Computed values

We ran PBEsol on NbMoRhCo (Pmmm) (under 7.5 GPa pressure) and found that its density of states within about 0.2 eV of the Fermi energy is 0.861 states/eV per atom and its average electron speed at the Fermi level is 4.954 10⁵ m/s. We ran PBEsol on vacancy-ordered double perovskite Rb₂WCl₆ (biaxial ε∥ = -3%, (111) plane) and found that its cell parameter a is 9.684 Å, its crystallographic density Dx is 4.157 g/cm3, its mean NN distance is 2.580 Å, its minimum first-shell distance around Cl is 2.355 Å, its longest center-to-vertex distance in the Cl coordination polyhedron is 2.355 Å and its lattice strain perpendicular to the (111) planes is 1.893 %. In experiments on unstrained Rb2WCl6 (Fm-3m), a = 10.02 Å (synchrotron powder X-ray diffraction). When ordered Hf₀.₅Ti₀.₅O₂ (P4̄m2) (cell parameters taken from HfSnO₄) is calculated with PBEsol, the hole effective mass (harmonic mean over directions) is 1.527 m_e. When Ge₂Si (C2/m) is calculated with PBE, the minimum first-shell distance around Si is 2.367 Å and the longest center-to-vertex distance in the Si coordination polyhedron is 2.439 Å. When ferroelectric orthorhombic ZrO₂ is calculated with SevenNet-l3i5 (machine-learned potential), the E_f is -3.32 eV per atom. In experiments on ZrO2 (phase not stated), the formation enthalpy is -1100.6 kJ/mol (298 K). We ran PBE+U on Sr₃ZnVO₆ (Cc) and found that its magnetic moment per atom is 0.09 Bohr magnetons per atom. When ordered In₁.₅Al₀.₅O₃ (R3) (-2.4% strain applied along the [0001] axis) is calculated with PBEsol, the hole effective mass (harmonic mean over directions) is 2.743 m_e. We ran SevenNet-l3i5 (machine-learned potential) on Ga₅AlN₆ (Cm) and found that its cell volume per atom is 11.5 Å3/atom. We ran LDA on Mn₃PtN (R3̄m) (under 16 GPa pressure) and found that its magnetic moment per atom is 0.00 Bohr magnetons per atom. We ran HSE03 on CaMnAsBi (I4/mmm) and found that its maximum site-projected spin moment is 4.125 μB. We ran rSCAN on ordered Mg₀.₅Cd₀.₅Ti₂O₄ (F4̄3m) and found that its magnetic moment per atom is 0.28 Bohr magnetons per atom. We ran LDA on 21R-SiC (R3m) (biaxial ε∥ = +1%, (112̄0) plane) and found that its CBM effective mass is 0.51 m_e. In experiments on unstrained SiC (α, P63mc), the electron mass is 0.6 m_e (averaged effective mass). When ordered Ti₀.₅Zr₀.₅O₂ (R3̄m) (under 20 GPa pressure) is calculated with PBEsol, the hole effective mass (harmonic mean over directions) is 0.721 m_e. We ran WC on WMo (Cmme) (-2% biaxial strain in the (010) plane) and found that its density of states within about 0.2 eV of the Fermi energy is 0.559 states/eV per atom and its average electron speed at the Fermi level is 7.194 10⁵ m/s. When a two-dimensional crystal of SnS₂ (biaxially strained in plane by +4%) is calculated with PBE, the VBM depth below vacuum is 6.97 eV. We ran r2SCAN on Ti₄Mo₄C₅ (Cm) (biaxial ε∥ = +1%, (010) plane) and found that its cell volume per atom is 12.2 Å3/atom.